[HSE06] Sc2MnIr2Sn in P-3m1: bulk modulus = 143 GPa
[PET-MAD-S 1.6 (machine-learned potential)] Ba2GeLi3 in R-3m (remark: doubtful: it relaxed to a cell whose proportions differ from the given one's by over 8%): volume = 29.0 Å³/atom
[WC] Bi2InS4Cl in C2/m: volume = 23.1 Å³/atom
[AM05] B1 strontium selenide, (001) biaxial strain, ε = -3.6%: volume = 28.3 Å³/atom; vs measured: unstrained SrSe (Fm-3m): volume 30.23 Å³/atom (diffraction)